DFT results

Al3B2P5 (Imm2)
functional: PBEsol+D3(BJ)
theoretical VBM–CBM gap: 0.53 eV

Sn₂PtS₃Se₃ (Cm), (001) plane strained biaxially by +2%, remaining dimensions unchanged
functional: HSE06
theoretical VBM–CBM gap: 1.65 eV

B₃N₂P (I4̄m2)
functional: HSE06
theoretical VBM–CBM gap: 2.42 eV

lead tin arsenide (PbSnAs₂) (I4̄2d), at the lattice parameters of CdSnAs₂
functional: HISS
theoretical VBM–CBM gap: 0.00 eV

Al₂TeSe₄ (I4/m), +1% isotropic strain within the (001) plane
functional: r²SCAN
theoretical VBM–CBM gap: 1.70 eV

copper indium gallium telluride (Cu₂InGaTe₄) (I4̄), (110) plane strained biaxially by +2.25%, remaining dimensions unchanged
functional: PBEsol+U
theoretical VBM–CBM gap: 0.23 eV
experiment: Cu2InGaTe4 (alloy, I-42d): band gap 1.27 eV (film, optical absorption)

Pt5InGe (P4/mmm)
functional: HSE06
theoretical VBM–CBM gap: 0.00 eV

sodium lithium strontium sulfide (NaLi₃Sr₂S₄) (Cm)
functional: r2SCAN+rVV10
theoretical VBM–CBM gap: 3.71 eV